According to PBE+D3(BJ), rhombohedral CdPtBr6 (#166) has a directional harmonic mean hole mass ⟨1/mh*⟩⁻¹ of 2.237 m_e.

At the r²SCAN+D3(BJ) level, aluminum nitride shows a static dielectric constant ε0 of 8.1. As measured, it has a static permittivity of 9.1 (hexagonal).

According to DFT (PBE), tetragonal VWO5 (#107) has a volume per atom of 16.7 Å³/atom.

At the DFT (PBE) level, YSc2AlN4 (R3m) shows a mass density of 4.713 g/cm3, a mean NN distance of 2.235 Å, a lattice constant a of 3.204 Å, a c-axis length of 31.13 Å and an average Al-site bond length (6 nearest neighbors) of 2.165 Å.

At the GFN1-xTB (tight binding) level, orthorhombic ScB5As6 (#38) shows an electronic density of states near the Fermi level (within about 0.4 eV) of 0.422 states/eV per atom.

At the vdW-DF-C09 level, trigonal In4Ga2AsSb5 (#156) shows a calculated energy gap of 0.00 eV.

At the r2SCAN meta-GGA level, CsNaCl2 (Cmcm) shows a lattice constant a of 4.358 Å, a b of 20.14 Å, a c-axis length of 5.619 Å, a mass density of 3.054 g/cm3 and a mean NN distance of 2.912 Å.

According to DFT (PBE), tetragonal Bi2VSbO8 (#82) (in the Bi2VAsO8 lattice) has a mean NN distance of 1.915 Å and an average Sb-site bond length (4 nearest neighbors) of 1.902 Å.

According to Stillinger-Weber (force field), trigonal Zn6Te5S (#157) has a lowest q = 0 optical phonon frequency ν_opt (minus sign if imaginary) of 65.54 1/cm.

According to DFT (PBE), awaruite (FeNi3) has an electronic density of states near the Fermi level (within about 0.2 eV) of 0.766 states/eV per atom, an average electron speed at the Fermi level of 3.164 10⁵ m/s, a spin polarization near the Fermi level of -60.85 % and a max. atomic spin moment ms of 2.900 μB. Measurements on FeNi3 (Pm-3m) find an ordered moment of 2.97 μB (for Fe, neutron diffraction).

According to GFN1-xTB (tight binding), monoclinic HfSi5N8 (#6) (remark: without LO-TO splitting) has a top zone-centre optical mode of 964 1/cm.

At the PBE0 level, rhombohedral Bi3InS3Se3 (#160) (ε_biax = -2% in the (001) plane) shows a calculated smallest valence-to-conduction band gap at the same k-point of 1.735 eV.

According to DFT (PBEsol), orthorhombic RuRhAl (#47) has a lattice constant a of 2.702 Å, a b of 4.106 Å, a c-axis length of 4.420 Å, a mass density of 7.823 g/cm3 and a mean NN distance of 2.502 Å.

At the DFT (PBEsol) level, orthorhombic TaZr2NbSi4 (#47) shows an electronic density of states near the Fermi level (within about 0.2 eV) of 0.483 states/eV per atom.

At the HSE06@PBE level, beta-silicon nitride (#176) (+0.75% uniaxial strain parallel to [0001]) shows a calculated energy gap of 5.55 eV. Experimentally, unstrained Si3N4 (amorphous) has a band gap of 5.0 eV (stoichiometric).

According to DFT (PBE), tetragonal Hf2TiMoN4 (#99) (under 6 GPa) has a volume per atom of 10.7 Å³/atom.